Calculated properties

We ran MACE-MPA-0+D3(BJ) (machine-learned potential) on Ga<sub>3</sub>As<sub>2</sub>Sb (Imm2, orthorhombic) (-3% biaxial (100) strain at constant perpendicular cell length) (remark: without LO-TO splitting) and found that its top optical phonon is 282 cm⁻¹.

We ran PBE on V<sub>2</sub>W<sub>3</sub>N<sub>5</sub> (P-6m2, hexagonal) (under uniaxial strain of +1.2% in the [0001] direction) and found that its computed band gap is 0.00 eV.

When HfPtS2Se2 (P3m1) is calculated with MACE-MPA-0+D3(BJ) (machine-learned potential), the volume is 21.4 Å³ per atom.

When YTlBr<sub>4</sub> (Cmmm, orthorhombic) is calculated with LDA, the mean electron mass is 0.73 electron masses.

We ran PBE on YNbO<sub>4</sub> (P-4m2, tetragonal) (at p = 12 GPa) and found that its volume is 10.9 Å³ per atom. In experiments on YNbO4 (C2/c) at ambient pressure, the volume is 12.36 Å³/atom (diffraction).

When HfTa<sub>3</sub>C<sub>4</sub> (C2/m, monoclinic) is calculated with PET-OMat-S (machine-learned potential) (remark: without LO-TO splitting), the top optical phonon is 678 cm⁻¹.

When K<sub>2</sub>Be<sub>2</sub>AsP (P-6m2, hexagonal) is calculated with PET-OMAD-S (machine-learned potential) (remark: without LO-TO splitting), the top optical phonon is 578 cm⁻¹.

We ran LDA on GeSi<sub>2</sub> (Cm, monoclinic) (under uniaxial strain of -0.75% in the [001] direction) (remark: doubtful) and found that its mean electron mass is 0.21 electron masses.

When Si3H (P-3m1) (-2% biaxial strain in the (0001) plane) is calculated with rev-vdW-DF2, the volume is 17.6 Å³ per atom.

We ran WC on BaSrTi2O6 (Fm-3m) (remark: doubtful) and found that its hole mass (harmonic mean over directions) is 1.344 m_e.

We ran SevenNet-l3i5 (machine-learned potential) on YSc<sub>2</sub>N<sub>3</sub> (P-3m1, trigonal) (+1% biaxial (0001) strain at constant perpendicular cell length) and found that its energy relative to the unstrained cell is 3.323 meV/atom and its mean in-plane stress, positive in tension is 4.154 GPa.

We ran PBE on CdSiO<sub>3</sub> (R32, rhombohedral) and found that its mean electron mass is 0.25 electron masses.